Bi2Sb2S3Te2Se [Cm], sheet, 2 layers; SCAN (remark: doubtful); ionization potential (IP) 4.88 eV
ordered InSe0.5S0.5 [P-3m1], sheet, 3L; r²SCAN+D4 (remark: doubtful); ionization potential (IP) 5.92 eV
Al3PAsSb [Cm], (010) surface plane, thickness t = 4.1 Å; revPBE; ionization potential (IP) 5.32 eV
CdZnSSe [R3m], (11-20) surface plane, thickness t = 12.0 Å; DFT (PBEsol); ionization potential (IP) 5.67 eV
hexagonal CdSe, (11-20) surface plane, thickness t = 10.8 Å; PBE+D4; ionization potential (IP) 5.81 eV [lab value: CdSe (P63mc): ionisation energy = 6.62 eV (photoemission)]
GaAlAsBi [R3m], (11-20) surface, 4.3 Å film; DFT (LDA); ionization potential (IP) 5.19 eV
Al2CO [Ima2], (100) surface plane, thickness t = 7.9 Å; PBEsol+D3(BJ); ionization potential (IP) 4.85 eV
MgCd2S3 [Pmn21], (100) surface plane, thickness t = 8.2 Å; WC; ionization potential (IP) 6.19 eV
SnGe3AsS2Cl [Pm], sheet, thickness 1 layer; DFT (LDA) (remark: doubtful); ionization potential (IP) 4.52 eV
Al2O3 [R-3], (11-20) surface, 9.6 Å film; DFT (PBE); ionization potential (IP) 7.29 eV
AlBN2, sheet; hybrid DFT (HSE06); ionization potential (IP) 6.11 eV
Si2CN4 [Aea2], (100) surface, 5.5 Å film; DFT (PBEsol); ionization potential (IP) 6.47 eV